First-principles data

1. rutile RuO2, substitutional iridium on the ruthenium site (Ir_Ru), 1 in 8: PBEsol electronic density of states near the Fermi level (within about 0.4 eV) 0.597 states/eV per atom
2. triclinic Co4NiSi10 (#2): PBE electronic density of states near the Fermi level (within about 0.4 eV) 0.291 states/eV per atom
3. InGa2SbBi2 (P3m1), Pb substituting for Ga (next to 4 Bi), 1 in 8: r²SCAN electronic density of states near the Fermi level (within about 0.4 eV) 0.142 states/eV per atom
4. hexagonal MnRhAs (#189): SCAN electronic density of states near the Fermi level (within about 0.4 eV) 0.507 states/eV per atom, spin polarization ratio near the Fermi energy -22.50 %, largest local magnetic moment (spin contribution) 3.734 Bohr magnetons [experimental value: ordered moment 3.55 μB (for Mn, roughly, at 6 K, by neutron diffraction)]
5. orthorhombic SnSb (#71): PBE electronic density of states near the Fermi level (within about 0.4 eV) 0.516 states/eV per atom, ħω_p (directional average) 8.625 eV, orientationally averaged ρλ figure of merit 9.257 10⁻¹⁶ Ω m²
6. hexagonal Y10Ge3Si3 (#189): PBE electronic density of states near the Fermi level (within about 0.4 eV) 0.645 states/eV per atom
7. hexagonal SrCuP (#194), substitutional selenium on the phosphorus site (Se_P), 1 in 8: PBE (remark: doubtful) electronic density of states near the Fermi level (within about 0.4 eV) 0.221 states/eV per atom
8. orthorhombic PtNiSi2 (100) surface (#31), 3.5 Å film: LDA (remark: doubtful) electronic density of states near the Fermi level (within about 0.4 eV) 0.613 states/eV per atom
9. A15 Ti3Hg, neutral mercury-site vacancy (V_Hg), 32-atom cell: r²SCAN electronic density of states near the Fermi level (within about 0.4 eV) 1.121 states/eV per atom
10. cubic Be4NiSi (#216): WC (remark: doubtful) electronic density of states near the Fermi level (within about 0.4 eV) 0.254 states/eV per atom
11. trigonal GaAlBi2 (#156), neutral aluminum self-interstitial (Al_i), 36-atom cell: LDA (remark: doubtful) electronic density of states near the Fermi level (within about 0.4 eV) 0.142 states/eV per atom
12. AgCuAl2 (P2/m), Ge substituting for Al (next to 2 Ag, 6 Al and 4 Cu), under +2.4% of biaxial strain in the (001) plane (on the ordered crystal's own axes), 25% Ge: r²SCAN electronic density of states near the Fermi level (within about 0.4 eV) 0.315 states/eV per atom
13. CaCu5-type LaNi5 (#191): PBE electronic density of states near the Fermi level (within about 0.4 eV) 1.031 states/eV per atom, spin polarization ratio near the Fermi energy -34.58 %, largest local magnetic moment (spin contribution) 0.341 Bohr magnetons
14. trigonal HfTiSSe3 (#156), substitutional arsenic on the selenium site (As_Se) (site 3 of 3), 1 in 12: optB88-vdW electronic density of states near the Fermi level (within about 0.4 eV) 0.236 states/eV per atom
15. rhombohedral HfVH4 (#166): LDA electronic density of states near the Fermi level (within about 0.4 eV) 0.512 states/eV per atom, largest local magnetic moment (spin contribution) 0.000 Bohr magnetons
16. hexagonal W2AlN (#194), substitutional boron on the nitrogen site (B_N), 1 in 8: PBE electronic density of states near the Fermi level (within about 0.4 eV) 0.607 states/eV per atom
17. monoclinic Cu5Al3 (#12), substitutional manganese on the copper site (Mn_Cu) (next to 2 Al and 10 Cu), 1 in 15: PBEsol electronic density of states near the Fermi level (within about 0.4 eV) 0.344 states/eV per atom, spin polarization ratio near the Fermi energy -9.89 %, total spin moment per cell 3.669 Bohr magnetons, largest local magnetic moment (spin contribution) 3.319 Bohr magnetons
18. orthorhombic LuGaB4 (#65): vdW-DF-C09 (remark: doubtful) electronic density of states near the Fermi level (within about 0.4 eV) 0.126 states/eV per atom
19. orthorhombic LaBi2 (#64): r²SCAN (remark: doubtful) electronic density of states near the Fermi level (within about 0.4 eV) 0.416 states/eV per atom
20. trigonal Zr2NbN3 (#164), substitutional fluorine on the nitrogen site (F_N) (next to 6 Zr), 1 in 12: PBE electronic density of states near the Fermi level (within about 0.4 eV) 0.374 states/eV per atom
21. hexagonal Ni4AlAs3 (#187), substitutional germanium on the aluminum site (Ge_Al), 1 in 4: PBEsol electronic density of states near the Fermi level (within about 0.4 eV) 0.523 states/eV per atom
22. EuGe2-type CaSi2: PBEsol electronic density of states near the Fermi level (within about 0.4 eV) 0.195 states/eV per atom
23. Ag3Pd (Pm-3m): r²SCAN electronic density of states near the Fermi level (within about 0.4 eV) 0.250 states/eV per atom
24. HfTiSi4 (Amm2), Ga substituting for Si (site 3 of 4), 25% Ga: r²SCAN electronic density of states near the Fermi level (within about 0.4 eV) 0.278 states/eV per atom